Task: estimate the r2SCAN result for Cd4Hg2STe5 in P3m1.
Answer: cell volume per atom 33.7 A^3/atom

Task: estimate the MGGAC result for WSeTe in P-3m1.
Answer: D(E) averaged from about 0.2 eV below to about 0.2 eV above E_F 0.390 states/eV per atom

Task: estimate the HSE06 result for Hf3ZrC4 in P-6m2.
Answer: D(E) averaged from about 0.2 eV below to about 0.2 eV above E_F 0.148 states/eV per atom

Measurements on GeSb2Te4 (alloy, R-3m) find a highest zone-centre phonon of 172.5 cm⁻¹ (film, Raman scattering at 633 nm).
Q: What does rVV10 give for GeSb2Te4 in R3m (-2% biaxial strain in the (0001) plane) (remark: without LO-TO splitting)?
A: The highest phonon wavenumber at q = 0 (without LO–TO splitting) is 180 1/cm.

Task: estimate the PBEsol result for ordered Hf0.75Zr0.25O2 in P-4m2 (-1.5% (100) biaxial strain).
Answer: lattice parameter c 10.18 Å, D_calc 9.678 g/cm3, average nearest-neighbour interatomic distance 2.064 Å, smallest first-neighbour distance of hafnium 2.054 Å, d_max from Hf to its first coordination shell 2.080 Å and ε_zz (z normal to the (100) plane) 1.225 %

Task: estimate the PBEsol result for Ag2Si in Immm.
Answer: E_form 0.17 eV per atom

Q: What does DD-PBE0 give for K5H4Cl in Immm (on the lattice of Rb5H4Cl)?
A: The calculated energy gap is 6.26 eV.

Q: What does rev-vdW-DF2 give for HfZrCGe in P-6m2?
A: The E_form is -0.90 eV per atom.

Q: What does LDA give for Se2Br in C2/m?
A: The E_form is -0.23 eV per atom.

Q: What does PBEsol+SOC give for Co4Pt2Ni2Al3Si in Fmm2?
A: The D(E) averaged from about 0.4 eV below to about 0.4 eV above E_F is 1.103 states/eV per atom, the maximum local spin moment is 0.470 μB and the max. abs. orbital moment on a single atom is 0.037 μB.

Task: estimate the r2SCAN result for InGa6P7 in R3m (P = 6 GPa).
Answer: static dielectric constant 11.0

Task: estimate the PBEsol result for Ca4AuCu in I422.
Answer: D(E) averaged from about 0.2 eV below to about 0.2 eV above E_F 0.727 states/eV per atom, Voigt–Reuss–Hill shear modulus 15.19 GPa, VRH-averaged elastic modulus E 39.86 GPa, C11 60.85 GPa, C12 25.94 GPa and C13 24.40 GPa

Task: estimate the M11 result for MoN2 in P-6m2.
Answer: calculated direct band gap 5.923 eV

Q: What does HSE06 give for Zr2CO in P4/mmm?
A: The Debye temperature from elastic constants is 655.7 K.

Task: estimate the r²SCAN+rVV10 result for Zr3S2Se4 in P-3m1 (+1% (0001) biaxial strain).
Answer: calculated energy gap 0.72 eV

Task: estimate the HSE06 result for CsHg2InSe4 in I222.
Answer: cell volume per atom 36.0 A^3/atom